Relaxed structures from a DFT study of Be on Sc's site in Sc2O3 (Ia-3)

They can include metastable forms and reference structures, such as a clean host or a free molecule. Learned potentials proposed many of the starting structures, and made any amorphous part.

A periodic cell (BeO48Sc31, charge -1), relaxed in r2SCAN with forces of up to 0.12 eV/Å left:
80
Lattice="0 0 -9.8336 0 9.8336 0 9.8336 0 0" pbc="T T T"
Sc 9.825 0.001 -9.797
Sc 7.345 2.093 -9.786
Sc 2.425 2.761 -9.772
Sc 4.903 4.869 -9.769
Sc 9.803 4.892 -9.782
Sc 7.362 6.999 -9.771
Sc 4.917 9.8 -9.797
O 1.375 6.197 -8.854
O 8.473 8.525 -8.858
O 3.401 1.159 -8.8
O 6.295 3.607 -8.84
O 8.866 1.38 -8.513
O 0.912 3.508 -8.504
O 5.814 6.305 -8.5
O 3.863 8.486 -8.466
O 6.174 0.905 -8.405
O 3.6 3.903 -8.388
O 8.54 5.862 -8.374
O 1.373 8.982 -8.44
Be 2.775 9.666 -8.141
Sc 0.034 7.391 -7.683
Sc 4.861 2.378 -7.633
Sc 2.084 4.883 -7.322
Sc 6.997 4.911 -7.316
Sc 7.716 9.813 -7.336
Sc 0.001 2.412 -6.968
Sc 4.851 7.403 -6.943
O 8.526 3.967 -6.258
O 3.602 5.8 -6.274
O 6.212 8.88 -6.281
O 1.228 0.968 -6.243
O 5.858 3.525 -6.171
O 0.92 6.293 -6.168
O 8.89 8.422 -6.179
O 4.067 1.472 -6.055
O 8.387 1.263 -5.823
O 1.385 3.627 -5.807
O 6.27 6.2 -5.802
O 3.63 8.411 -5.633
Sc 2.451 2.035 -4.944
Sc 7.35 2.785 -4.877
Sc 4.888 4.879 -4.877
Sc 9.818 4.894 -4.878
Sc 2.463 7.001 -4.865
Sc 7.356 7.715 -4.876
Sc 0.03 9.829 -4.918
Sc 4.87 9.814 -4.916
O 6.312 1.269 -3.901
O 3.498 3.594 -3.922
O 8.418 6.185 -3.937
O 1.365 8.51 -3.93
O 0.918 1.357 -3.567
O 8.875 3.503 -3.584
O 3.968 6.251 -3.561
O 5.87 8.408 -3.564
O 3.606 0.899 -3.461
O 6.183 3.956 -3.477
O 1.265 5.82 -3.462
O 8.533 8.875 -3.487
Sc 4.886 2.417 -2.78
Sc 9.807 7.357 -2.777
Sc 2.79 4.865 -2.419
Sc 7.706 4.894 -2.418
Sc 2.087 9.805 -2.439
Sc 7.014 9.804 -2.429
Sc 9.817 2.434 -2.074
Sc 4.914 7.339 -2.077
O 8.524 0.928 -1.352
O 3.616 8.846 -1.353
O 1.267 3.948 -1.331
O 6.192 5.823 -1.332
O 5.818 1.361 -1.232
O 3.953 3.471 -1.228
O 8.872 6.287 -1.242
O 0.915 8.406 -1.246
O 1.376 1.262 -0.908
O 8.415 3.611 -0.893
O 3.515 6.159 -0.888
O 6.292 8.516 -0.866
Sc 2.434 7.667 -0.009

A periodic cell (BeO48Sc31, charge +1), relaxed in r2SCAN with forces of up to 0.11 eV/Å left:
80
Lattice="0 0 -9.8336 0 9.8336 0 9.8336 0 0" pbc="T T T"
Sc 4.901 0.048 -9.767
Sc 4.897 4.947 -9.821
Sc 7.357 7.049 -9.832
Sc 2.496 7.809 -9.734
O 3.68 1.471 -9.146
O 6.275 3.644 -8.897
O 1.365 6.296 -8.86
O 8.434 8.552 -8.888
O 8.874 1.423 -8.576
O 0.914 3.584 -8.584
O 5.808 6.371 -8.542
O 6.225 0.959 -8.402
O 3.599 4.029 -8.443
O 8.505 5.841 -8.443
O 3.835 8.669 -8.318
O 1.131 9.034 -8.257
Sc 4.841 2.421 -7.754
Sc 9.756 7.318 -7.673
Sc 7.742 0.002 -7.378
Sc 2.099 4.927 -7.39
Sc 6.965 4.917 -7.387
O 1.554 0.05 -7.106
Sc 9.748 2.567 -7.118
Sc 4.899 7.403 -6.995
Be 3.168 9.585 -6.998
O 3.794 1.21 -6.306
O 8.518 3.987 -6.344
O 3.615 5.854 -6.296
O 6.219 8.908 -6.291
O 5.813 3.484 -6.193
O 0.92 6.261 -6.185
O 8.859 8.4 -6.173
O 8.608 1.281 -5.881
O 1.377 3.477 -5.924
O 6.295 6.204 -5.851
O 3.565 8.527 -5.765
Sc 2.57 2.155 -4.87
Sc 7.376 2.788 -4.93
Sc 0.004 4.898 -4.895
Sc 4.926 4.925 -4.917
Sc 2.466 7.014 -4.908
Sc 7.352 7.7 -4.895
Sc 9.818 9.717 -4.881
Sc 4.938 9.827 -4.898
O 6.34 1.286 -3.999
O 3.527 3.642 -3.979
O 8.462 6.197 -3.971
O 1.408 8.526 -3.924
O 0.994 1.371 -3.767
O 8.886 3.512 -3.654
O 3.979 6.314 -3.607
O 5.859 8.449 -3.612
O 3.676 0.968 -3.494
O 6.22 3.974 -3.539
O 1.286 5.845 -3.526
O 8.569 8.891 -3.518
Sc 4.955 2.481 -2.767
Sc 0.023 7.358 -2.766
Sc 7.709 4.927 -2.457
Sc 2.142 0.009 -2.439
Sc 7.018 0.006 -2.439
Sc 2.818 4.965 -2.429
Sc 0.009 2.479 -2.157
Sc 4.91 7.401 -2.082
O 8.549 0.965 -1.424
O 1.275 4.01 -1.432
O 6.192 5.87 -1.391
O 5.891 1.405 -1.294
O 3.989 3.601 -1.317
O 8.876 6.335 -1.286
O 3.631 8.913 -1.331
O 0.959 8.453 -1.192
O 1.369 1.313 -0.998
O 8.452 3.642 -0.963
O 3.498 6.275 -0.881
O 6.308 8.561 -0.932
Sc 9.785 0.062 -0.045
Sc 7.353 2.149 -0.007
Sc 2.465 2.84 -0.032
Sc 0 4.955 -0.032

A periodic cell (BeO48Sc31, charge +1), relaxed in r2SCAN with forces of up to 0.36 eV/Å left:
80
Lattice="0 0 -9.8336 0 9.8336 0 9.8336 0 0" pbc="T T T"
Sc 4.86 0.065 -9.77
Sc 7.362 2.121 -9.81
Sc 2.438 2.761 -9.779
Sc 4.912 4.897 -9.804
Sc 9.825 4.911 -9.826
Sc 7.386 7.027 -9.824
O 6.299 3.621 -8.875
O 1.377 6.224 -8.879
O 8.452 8.553 -8.891
O 3.349 1.188 -8.716
O 8.88 1.394 -8.543
O 0.935 3.537 -8.536
O 5.867 6.308 -8.525
O 1.305 8.996 -8.497
O 6.172 0.932 -8.403
O 3.624 3.96 -8.402
O 8.553 5.874 -8.432
O 3.929 8.338 -8.415
Sc 0.016 7.402 -7.724
Be 2.324 0.158 -7.633
Sc 4.864 2.414 -7.648
Sc 2.111 4.922 -7.374
Sc 7.057 4.879 -7.372
Sc 7.727 9.83 -7.374
O 3.425 8.815 -7.064
Sc 0.049 2.425 -7.036
Sc 5.029 7.29 -6.996
O 1.417 0.882 -6.441
O 8.571 3.943 -6.317
O 3.636 5.937 -6.271
O 6.197 8.871 -6.268
O 5.893 3.549 -6.191
O 0.917 6.282 -6.196
O 8.899 8.435 -6.207
O 4.135 1.528 -6.01
O 8.491 1.269 -5.852
O 1.42 3.612 -5.857
O 6.349 6.179 -5.827
Sc 0.066 9.815 -4.969
Sc 5.045 0.137 -4.897
Sc 2.512 2.087 -4.948
Sc 7.404 2.804 -4.92
Sc 4.935 4.896 -4.883
Sc 9.816 4.874 -4.93
Sc 2.381 6.896 -4.857
Sc 7.395 7.726 -4.885
O 1.518 8.531 -4.059
O 8.45 6.194 -3.969
O 6.364 1.288 -3.931
O 3.528 3.626 -3.931
O 0.96 1.362 -3.665
O 8.894 3.518 -3.629
O 3.964 6.319 -3.606
O 5.851 8.448 -3.604
O 3.67 0.895 -3.493
O 6.207 3.962 -3.503
O 1.29 5.827 -3.524
O 8.586 8.896 -3.524
Sc 4.912 2.463 -2.771
Sc 9.82 7.365 -2.812
Sc 2.128 0.007 -2.464
Sc 2.813 4.89 -2.404
Sc 7.72 4.914 -2.443
Sc 7.031 9.804 -2.402
Sc 0.006 2.453 -2.126
Sc 4.902 7.385 -2.068
O 8.527 0.959 -1.397
O 1.286 3.968 -1.373
O 6.199 5.86 -1.372
O 8.898 6.32 -1.293
O 0.923 8.444 -1.326
O 3.608 8.895 -1.294
O 5.817 1.372 -1.239
O 3.97 3.496 -1.24
O 1.393 1.288 -0.97
O 8.439 3.628 -0.934
O 3.516 6.207 -0.901
O 6.265 8.554 -0.867
Sc 9.82 0.023 -0.019
Sc 2.369 7.733 -0.017

A periodic cell (BeO48Sc31, charge +2, atomic moments summing to 0.9 μB), relaxed in r2SCAN with forces of up to 0.46 eV/Å left:
80
Lattice="0 0 -9.8336 0 9.8336 0 9.8336 0 0" pbc="T T T"
Sc 4.907 0.057 -9.772
Sc 4.899 4.93 -9.828
Sc 7.345 7.045 -9.832
Sc 2.534 7.775 -9.78
O 3.615 1.422 -9.083
O 6.273 3.641 -8.89
O 8.477 8.539 -8.869
O 1.352 6.342 -8.837
O 8.893 1.412 -8.583
O 0.915 3.603 -8.589
O 5.805 6.362 -8.543
O 6.229 0.965 -8.398
O 3.601 4.025 -8.445
O 8.495 5.826 -8.437
O 3.873 8.654 -8.34
O 1.228 9.08 -8.269
Sc 4.84 2.427 -7.753
Sc 9.701 7.258 -7.647
Sc 7.747 0.008 -7.368
Sc 2.107 4.928 -7.386
Sc 6.945 4.909 -7.379
O 1.683 0.044 -7.263
Sc 9.706 2.622 -7.132
Be 3.325 9.59 -7.061
Sc 4.911 7.383 -6.995
O 3.798 1.194 -6.325
O 8.498 4.013 -6.321
O 3.612 5.859 -6.291
O 6.226 8.899 -6.29
O 5.796 3.474 -6.189
O 0.917 6.252 -6.177
O 8.897 8.432 -6.155
O 8.619 1.301 -5.883
O 1.368 3.457 -5.936
O 6.295 6.197 -5.847
O 3.538 8.548 -5.811
Sc 2.569 2.152 -4.874
Sc 7.366 2.797 -4.921
Sc 0.003 4.892 -4.879
Sc 4.915 4.923 -4.907
Sc 2.455 7.023 -4.902
Sc 7.353 7.693 -4.889
Sc 4.941 9.824 -4.894
Sc 9.744 9.753 -4.778
O 6.335 1.28 -4.003
O 3.517 3.643 -3.981
O 8.465 6.198 -3.963
O 1.388 8.548 -3.933
O 0.995 1.386 -3.745
O 8.879 3.509 -3.648
O 3.973 6.322 -3.612
O 5.852 8.441 -3.615
O 3.672 0.963 -3.507
O 6.212 3.975 -3.534
O 1.292 5.849 -3.522
O 8.539 8.874 -3.462
Sc 4.945 2.483 -2.775
Sc 0.027 7.346 -2.757
Sc 7.704 4.926 -2.455
Sc 2.153 0.014 -2.436
Sc 6.98 0.006 -2.435
Sc 2.822 4.955 -2.438
Sc 0.012 2.497 -2.15
Sc 4.915 7.389 -2.088
O 8.532 0.975 -1.446
O 1.28 4.014 -1.428
O 6.191 5.869 -1.389
O 5.875 1.414 -1.286
O 3.979 3.581 -1.313
O 8.868 6.341 -1.275
O 3.646 8.91 -1.344
O 0.973 8.451 -1.183
O 1.356 1.305 -0.986
O 8.452 3.647 -0.954
O 3.501 6.255 -0.89
O 6.303 8.566 -0.913
Sc 9.728 0.065 -0.108
Sc 7.347 2.155 -0.004
Sc 2.459 2.837 -0.027
Sc 0.003 4.96 -0.043

A periodic cell (BeO48Sc31, charge +3), relaxed in HSE06 with forces of up to 0.16 eV/Å left:
80
Lattice="0 0 -9.8336 0 9.8336 0 9.8336 0 0" pbc="T T T"
Sc 7.36 2.155 -9.825
Sc 4.886 4.87 -9.824
O 3.453 1.036 -8.928
O 6.262 3.624 -8.876
O 8.602 8.524 -8.874
O 1.336 6.386 -8.832
O 8.894 1.379 -8.578
O 0.902 3.591 -8.557
O 5.724 6.396 -8.564
O 3.786 8.603 -8.594
O 6.189 0.923 -8.489
O 3.585 3.828 -8.439
O 8.447 5.815 -8.449
O 2.896 9.71 -8.333
Sc 4.911 2.408 -7.661
Sc 9.655 7.182 -7.637
Sc 2.095 4.904 -7.362
Sc 6.96 4.883 -7.356
Sc 7.739 9.822 -7.379
Sc 0.006 2.439 -7.04
Sc 4.895 7.379 -6.961
Be 2.82 0.139 -6.539
O 1.378 0.771 -6.298
O 8.509 3.957 -6.329
O 3.595 5.878 -6.318
O 6.189 8.889 -6.321
O 3.885 1.319 -6.213
O 5.814 3.484 -6.212
O 0.909 6.25 -6.185
O 8.871 8.419 -6.207
O 8.489 1.272 -5.889
O 1.364 3.579 -5.887
O 6.259 6.206 -5.878
O 3.429 8.62 -5.89
Sc 2.428 2.124 -4.883
Sc 7.377 2.791 -4.935
Sc 4.887 4.908 -4.921
Sc 9.808 4.885 -4.91
Sc 2.421 7.033 -4.914
Sc 7.368 7.707 -4.924
Sc 0.021 9.801 -4.917
Sc 4.921 9.829 -4.913
O 6.295 1.284 -4.012
O 3.511 3.623 -3.99
O 8.431 6.198 -3.976
O 1.382 8.525 -3.922
O 0.935 1.385 -3.626
O 8.863 3.517 -3.634
O 6.189 3.976 -3.552
O 3.957 6.298 -3.647
O 5.856 8.434 -3.65
O 3.622 0.946 -3.521
O 1.269 5.845 -3.529
O 8.539 8.873 -3.537
Sc 4.902 2.47 -2.832
Sc 9.808 7.355 -2.808
Sc 7.036 0.003 -2.553
Sc 2.12 0.008 -2.472
Sc 2.788 4.89 -2.507
Sc 7.69 4.915 -2.474
Sc 4.936 7.336 -2.171
Sc 9.813 2.485 -2.146
O 8.507 0.974 -1.443
O 1.265 3.989 -1.386
O 6.184 5.843 -1.363
O 3.668 8.841 -1.428
O 5.865 1.402 -1.319
O 3.929 3.49 -1.286
O 8.864 6.314 -1.286
O 0.947 8.459 -1.213
O 3.5 6.157 -0.978
O 6.373 8.541 -0.979
O 1.351 1.292 -0.931
O 8.431 3.643 -0.945
Sc 9.687 0.08 -0.158
Sc 2.467 7.613 -0.194
Sc 5.072 9.823 -0.161
Sc 2.349 2.844 -0.045
Sc 9.787 4.925 -0.027
Sc 7.353 7.014 -0.015

A periodic cell (BeO48Sc31, charge +2, net moment 1 μB), relaxed in HSE06 with forces of up to 0.36 eV/Å left:
80
Lattice="0 0 -9.8336 0 9.8336 0 9.8336 0 0" pbc="T T T"
Sc 7.34 2.149 -9.828
Sc 4.885 4.904 -9.823
O 3.606 1.361 -9.124
O 6.254 3.624 -8.886
O 8.608 8.526 -8.869
O 1.318 6.368 -8.835
O 8.888 1.387 -8.577
O 0.901 3.592 -8.552
O 3.866 8.42 -8.556
O 6.206 0.915 -8.462
O 5.771 6.371 -8.535
O 3.585 3.955 -8.442
O 8.453 5.816 -8.437
O 2.765 9.3 -8.299
Sc 4.871 2.408 -7.715
Sc 9.655 7.184 -7.632
Sc 2.09 4.915 -7.357
Sc 6.955 4.872 -7.354
Sc 7.744 9.822 -7.37
Sc 0.015 2.43 -7.04
Sc 4.905 7.354 -6.932
Be 2.812 0.07 -6.657
O 1.373 0.744 -6.325
O 3.879 1.285 -6.268
O 8.514 3.953 -6.324
O 3.594 5.868 -6.286
O 6.202 8.878 -6.306
O 5.806 3.48 -6.208
O 0.903 6.255 -6.177
O 8.869 8.409 -6.193
O 8.486 1.271 -5.878
O 1.367 3.57 -5.881
O 3.455 8.596 -5.855
O 6.275 6.188 -5.847
Sc 2.443 2.092 -4.915
Sc 7.365 2.79 -4.933
Sc 4.886 4.893 -4.909
Sc 9.812 4.881 -4.898
Sc 2.425 7.031 -4.901
Sc 7.364 7.713 -4.897
Sc 0.019 9.799 -4.917
Sc 4.914 9.831 -4.928
O 6.289 1.284 -4.003
O 3.503 3.611 -3.993
O 8.432 6.196 -3.97
O 1.379 8.533 -3.91
O 0.933 1.392 -3.641
O 8.857 3.52 -3.635
O 3.958 6.299 -3.632
O 5.842 8.441 -3.633
O 3.62 0.942 -3.533
O 6.185 3.97 -3.537
O 1.267 5.851 -3.525
O 8.534 8.878 -3.52
Sc 4.897 2.467 -2.819
Sc 9.807 7.359 -2.799
Sc 2.114 0.024 -2.458
Sc 7.01 0 -2.513
Sc 2.792 4.905 -2.494
Sc 7.687 4.917 -2.468
Sc 9.816 2.499 -2.147
Sc 4.923 7.358 -2.139
O 8.509 0.972 -1.427
O 1.253 4.01 -1.398
O 6.185 5.858 -1.368
O 3.643 8.869 -1.406
O 5.862 1.395 -1.313
O 3.943 3.541 -1.304
O 8.859 6.318 -1.28
O 0.93 8.472 -1.21
O 3.492 6.196 -0.959
O 1.332 1.318 -0.945
O 8.424 3.642 -0.944
O 6.333 8.552 -0.947
Sc 4.973 0.038 -0.088
Sc 9.707 0.095 -0.144
Sc 2.457 7.658 -0.135
Sc 2.388 2.868 -0.036
Sc 9.784 4.926 -0.024
Sc 7.343 7.027 -0.012

A periodic cell (BeO48Sc31, charge +1), relaxed in HSE06 with forces of up to 0.37 eV/Å left:
80
Lattice="0 0 -9.8336 0 9.8336 0 9.8336 0 0" pbc="T T T"
O 3.718 1.479 -9.184
O 6.269 3.635 -8.904
O 1.31 6.308 -8.863
O 8.627 8.533 -8.877
O 8.902 1.387 -8.576
O 6.236 0.913 -8.464
O 0.918 3.563 -8.549
O 5.794 6.384 -8.54
O 3.803 8.421 -8.524
O 3.595 4.03 -8.449
O 8.47 5.826 -8.434
O 2.495 9.026 -8.174
Sc 4.845 2.395 -7.774
Sc 9.693 7.2 -7.651
Sc 2.091 4.912 -7.372
Sc 6.956 4.877 -7.363
Sc 7.749 9.823 -7.381
Sc 0.025 2.423 -7.042
Sc 4.888 7.365 -6.947
Be 2.757 0.017 -6.713
O 1.346 0.749 -6.318
O 3.852 1.257 -6.306
O 8.52 3.955 -6.33
O 3.593 5.872 -6.285
O 6.204 8.878 -6.317
O 5.81 3.49 -6.212
O 0.906 6.257 -6.185
O 8.872 8.404 -6.197
O 8.478 1.27 -5.882
O 1.371 3.569 -5.881
O 6.273 6.194 -5.852
O 3.478 8.582 -5.809
Sc 4.91 0.004 -4.948
Sc 2.451 2.079 -4.933
Sc 7.36 2.795 -4.945
Sc 4.889 4.894 -4.922
Sc 9.816 4.881 -4.905
Sc 2.434 7.028 -4.902
Sc 7.359 7.715 -4.904
Sc 0.008 9.801 -4.913
O 6.293 1.289 -4.013
O 3.506 3.611 -4.008
O 8.434 6.196 -3.975
O 1.373 8.531 -3.916
O 0.936 1.391 -3.649
O 8.866 3.519 -3.641
O 3.965 6.302 -3.628
O 5.842 8.449 -3.636
O 3.624 0.946 -3.541
O 6.195 3.978 -3.545
O 1.268 5.854 -3.53
O 8.529 8.876 -3.52
Sc 4.909 2.474 -2.827
Sc 9.809 7.361 -2.8
Sc 2.116 0.02 -2.461
Sc 7.002 0.002 -2.498
Sc 2.804 4.914 -2.489
Sc 7.698 4.917 -2.468
Sc 0.004 2.501 -2.145
Sc 4.92 7.38 -2.124
O 8.529 0.965 -1.426
O 1.269 4.009 -1.41
O 6.201 5.873 -1.379
O 3.627 8.879 -1.403
O 5.886 1.409 -1.333
O 3.979 3.585 -1.337
O 8.871 6.311 -1.283
O 0.923 8.471 -1.216
O 1.354 1.315 -0.961
O 8.435 3.634 -0.953
O 3.503 6.216 -0.956
O 6.328 8.559 -0.942
Sc 4.906 0.096 -0.054
Sc 9.74 0.106 -0.138
Sc 2.444 7.672 -0.097
Sc 7.343 2.142 -0.002
Sc 2.471 2.846 -0.025
Sc 4.895 4.928 0.001
Sc 9.809 4.907 -0.022
Sc 7.354 7.042 -0.017

A periodic cell (BeO48Sc31, charge -1), relaxed in HSE06 with forces of up to 0.12 eV/Å left:
80
Lattice="0 0 -9.8336 0 9.8336 0 9.8336 0 0" pbc="T T T"
Sc 0.049 0.019 -9.793
Sc 4.892 0.009 -9.798
Sc 2.524 7.744 -9.782
O 3.674 1.416 -9.07
O 6.311 3.621 -8.912
O 1.395 6.213 -8.887
O 8.491 8.543 -8.883
O 4.119 8.31 -8.707
O 8.917 1.378 -8.523
O 0.947 3.525 -8.542
O 8.559 5.854 -8.451
O 5.898 6.287 -8.542
O 6.25 0.929 -8.444
O 3.626 4.025 -8.449
O 1.386 8.886 -8.259
Sc 4.884 2.417 -7.747
Sc 0.003 7.357 -7.71
Sc 2.108 4.91 -7.383
Sc 7.021 4.916 -7.385
Sc 7.734 9.827 -7.371
Sc 4.857 7.426 -7.097
Sc 0.035 2.432 -7.024
Be 2.193 9.473 -6.984
O 1.347 0.809 -6.297
O 8.568 3.961 -6.318
O 3.611 5.894 -6.311
O 6.161 8.898 -6.322
O 5.893 3.574 -6.223
O 0.924 6.282 -6.201
O 8.872 8.432 -6.193
O 4.069 1.552 -6.116
O 3.277 8.638 -6.052
O 8.476 1.283 -5.851
O 1.392 3.589 -5.865
O 6.293 6.228 -5.867
Sc 4.856 0.066 -5.01
Sc 2.505 2.087 -4.948
Sc 7.364 2.817 -4.941
Sc 4.917 4.93 -4.946
Sc 9.83 4.9 -4.91
Sc 2.434 7.04 -4.936
Sc 7.333 7.727 -4.917
Sc 9.82 9.824 -4.876
O 6.294 1.295 -4.016
O 3.527 3.643 -3.983
O 8.44 6.206 -3.975
O 1.379 8.535 -3.939
O 3.965 6.339 -3.653
O 5.822 8.469 -3.656
O 0.928 1.384 -3.627
O 8.887 3.521 -3.627
O 3.615 0.936 -3.528
O 6.212 3.986 -3.544
O 1.283 5.865 -3.537
O 8.531 8.882 -3.516
Sc 4.922 2.463 -2.827
Sc 9.828 7.375 -2.788
Sc 7.009 0.007 -2.465
Sc 2.817 4.93 -2.469
Sc 7.728 4.912 -2.459
Sc 2.106 0.006 -2.44
Sc 0.01 2.454 -2.1
Sc 4.916 7.404 -2.112
O 8.569 0.922 -1.366
O 1.296 3.988 -1.405
O 6.217 5.867 -1.398
O 3.623 8.904 -1.419
O 5.899 1.407 -1.325
O 3.999 3.564 -1.322
O 8.899 6.297 -1.29
O 0.945 8.454 -1.233
O 3.529 6.215 -0.961
O 6.341 8.542 -0.978
O 1.392 1.301 -0.935
O 8.456 3.619 -0.942
Sc 7.376 2.095 -0.001
Sc 2.508 2.816 -0.005
Sc 0.013 4.913 0.001
Sc 4.93 4.926 -0.005
Sc 7.382 7.034 -0.007

A periodic cell (BeO48Sc31, net moment 1 μB), relaxed in HSE06:
80
Lattice="0 0 -9.8336 0 9.8336 0 9.8336 0 0" pbc="T T T"
Sc 0.04 0.04 -9.806
Sc 7.393 2.119 -9.828
O 3.663 1.384 -9.055
O 6.314 3.65 -8.906
O 1.371 6.206 -8.901
O 8.511 8.55 -8.889
O 4.132 8.267 -8.666
O 6.249 0.939 -8.457
O 8.918 1.384 -8.529
O 0.941 3.526 -8.542
O 8.531 5.87 -8.453
O 5.831 6.363 -8.538
O 3.624 4.012 -8.447
O 1.455 8.871 -8.291
Sc 4.883 2.421 -7.734
Sc 0.003 7.354 -7.711
Sc 2.105 4.902 -7.384
Sc 7.025 4.913 -7.375
Sc 7.738 9.826 -7.376
Sc 0.036 2.43 -7.022
Sc 4.909 7.359 -6.966
Be 2.195 9.477 -6.994
O 1.352 0.797 -6.308
O 8.562 3.964 -6.328
O 3.615 5.867 -6.286
O 6.177 8.892 -6.308
O 5.894 3.572 -6.219
O 0.929 6.277 -6.207
O 8.882 8.433 -6.198
O 4.078 1.554 -6.105
O 3.303 8.625 -6.122
O 8.473 1.284 -5.859
O 1.392 3.585 -5.871
O 6.295 6.219 -5.849
Sc 4.879 0.077 -5.002
Sc 2.499 2.084 -4.952
Sc 7.372 2.816 -4.938
Sc 4.912 4.904 -4.92
Sc 9.829 4.895 -4.916
Sc 2.427 7.028 -4.933
Sc 7.356 7.735 -4.904
Sc 9.826 9.83 -4.888
O 6.299 1.297 -4.008
O 3.522 3.635 -3.972
O 8.443 6.206 -3.977
O 1.392 8.534 -3.953
O 0.933 1.382 -3.632
O 8.886 3.525 -3.631
O 3.963 6.338 -3.645
O 5.833 8.469 -3.646
O 3.623 0.927 -3.527
O 6.208 3.982 -3.536
O 1.284 5.861 -3.544
O 8.54 8.883 -3.519
Sc 4.918 2.472 -2.831
Sc 9.824 7.365 -2.804
Sc 2.11 0.012 -2.455
Sc 7.025 0.013 -2.477
Sc 2.811 4.925 -2.467
Sc 7.722 4.917 -2.46
Sc 0.011 2.461 -2.112
Sc 4.914 7.405 -2.114
O 8.568 0.931 -1.365
O 1.292 3.988 -1.402
O 6.213 5.878 -1.388
O 3.617 8.901 -1.382
O 5.9 1.421 -1.324
O 3.995 3.563 -1.312
O 8.893 6.306 -1.292
O 0.931 8.449 -1.25
O 6.324 8.564 -0.964
O 1.395 1.3 -0.946
O 8.453 3.626 -0.949
O 3.519 6.226 -0.948
Sc 4.925 0.105 -0.042
Sc 2.494 2.813 -0.002
Sc 4.918 4.923 -0.006
Sc 9.831 4.905 -0.003
Sc 7.382 7.052 -0.012
Sc 2.421 7.711 -0.026

A periodic cell (BeO48Sc31, charge +3), relaxed in DD-RSH-CAM with forces of up to 0.13 eV/Å left:
80
Lattice="0 0 -9.8336 0 9.8336 0 9.8336 0 0" pbc="T T T"
Sc 7.349 2.161 -9.831
O 3.469 1.026 -8.926
O 6.254 3.622 -8.872
O 8.6 8.518 -8.874
O 1.33 6.389 -8.832
O 8.887 1.376 -8.582
O 0.903 3.598 -8.557
O 5.726 6.386 -8.559
O 3.776 8.625 -8.598
O 6.195 0.924 -8.493
O 8.442 5.816 -8.456
O 3.582 3.827 -8.446
O 2.924 9.721 -8.324
Sc 4.914 2.411 -7.659
Sc 9.648 7.177 -7.632
Sc 2.094 4.9 -7.355
Sc 6.958 4.883 -7.356
Sc 7.746 9.822 -7.375
Sc 9.832 2.443 -7.042
Sc 4.899 7.377 -6.956
Be 2.828 0.143 -6.528
O 1.393 0.77 -6.278
O 8.507 3.956 -6.324
O 3.591 5.885 -6.313
O 6.193 8.886 -6.317
O 3.888 1.316 -6.213
O 5.817 3.491 -6.213
O 0.906 6.24 -6.192
O 8.867 8.419 -6.209
O 8.495 1.279 -5.892
O 1.355 3.572 -5.889
O 6.255 6.211 -5.878
O 3.437 8.623 -5.889
Sc 2.428 2.123 -4.882
Sc 7.376 2.794 -4.93
Sc 4.888 4.908 -4.918
Sc 9.808 4.886 -4.906
Sc 2.415 7.033 -4.914
Sc 7.367 7.71 -4.917
Sc 0.019 9.802 -4.918
Sc 4.924 9.831 -4.911
O 6.292 1.287 -4.009
O 3.515 3.621 -3.988
O 8.434 6.2 -3.976
O 1.376 8.526 -3.919
O 0.937 1.377 -3.619
O 8.862 3.521 -3.634
O 6.191 3.975 -3.557
O 3.951 6.294 -3.647
O 5.856 8.441 -3.644
O 3.62 0.948 -3.524
O 1.275 5.848 -3.533
O 8.54 8.874 -3.54
Sc 4.902 2.471 -2.833
Sc 9.805 7.352 -2.816
Sc 7.039 0.004 -2.553
Sc 2.122 0.011 -2.47
Sc 2.788 4.888 -2.505
Sc 7.693 4.912 -2.478
Sc 9.811 2.489 -2.151
Sc 4.94 7.328 -2.175
O 8.503 0.978 -1.436
O 1.266 3.987 -1.38
O 6.188 5.839 -1.365
O 3.668 8.833 -1.425
O 5.865 1.396 -1.327
O 3.925 3.493 -1.29
O 8.863 6.31 -1.292
O 0.951 8.465 -1.216
O 3.505 6.159 -0.979
O 6.365 8.536 -0.982
O 1.341 1.296 -0.929
O 8.435 3.639 -0.948
Sc 9.681 0.076 -0.159
Sc 2.466 7.608 -0.198
Sc 5.073 9.826 -0.165
Sc 2.348 2.848 -0.048
Sc 4.889 4.867 0
Sc 9.78 4.924 -0.032
Sc 7.349 7.006 -0.025
